DFT results

Q: What does optB88-vdW give for the (001) surface of Ca3RhCu (Pmmn) (19.4 Å film)?
A: The calculated band gap is 0.0 eV.

Q: What does optB88-vdW give for the (100) surface plane of Cd3Zn2Se2Te3 (Imm2) (4.3-Å-thick slab)?
A: The ionisation energy is 5.4 eV.

In the lab, LiScSi2O6 (C2/c) shows a volume of 11.01 Å³/atom (diffraction).
Task: estimate the rigid-ion Morse (force field) result for LiScSi2O6 pyroxene (C2/c).
Answer: atomic volume 11 Å^3/atom

Q: What does vdW-DF-cx give for the (110) surface plane of beta-nickel pyrophosphate (5.0-Å-thick slab) (remark: not the ground state)?
A: The CBM depth below vacuum is 6.0 eV.

Task: estimate the r2SCAN+rVV10 result for Pt3TeS4Se (R3).
Answer: atomic volume 20 Å^3/atom

Task: estimate the DFT (LDA) result for S substituting for O (site 4 of 6) in In2CrMnO6 (P1) (1 in 18).
Answer: net μ_spin per cell 21 μB and maximum spin magnetic moment on a single atom 3.946 μB

Q: What does rev-vdW-DF2 give for Sn substituting for Al in Ta4NiAl (P4/mcc) (1 in 4)?
A: The density of states within about 0.4 eV of the Fermi energy is 0.743 states/eV per atom.

Q: What does BEEF-vdW give for the (010) surface plane of Nb3WMo2 (Cm) (9.6-Å-thick slab)?
A: The electron work function is 4.1 eV.